## MgV2P2O10 [C2/m]
PBEsol results
lattice constant a: 8.857 Å
lattice constant b: 6.354 Å
lattice constant c: 6.340 Å

## NaC2O2 [P21/c, no. 14], K replacing Na, 1 out of 8
r2SCAN results
lattice constant a: 3.539 Å
lattice constant b: 6.835 Å
lattice constant c: 10.38 Å
mean distance from the doped site to its 5 nearest neighbours: 2.637 Å
change in volume per atom: 3.684 %

## CuH3NCl [I213, no. 199]
r2SCAN results
lattice constant a: 8.362 Å
lab value: a = 8.414 Å (146 K, diffraction)

## Co2UGe2 [I4/mmm, no. 139], Mn replacing Co, 1 out of 10
PBEsol results
remark: doubtful
lattice constant a: 3.960 Å
lattice constant c: 9.665 Å
mean distance from the doped site to its 4 nearest neighbours: 2.340 Å
change in volume per atom: 0.191 %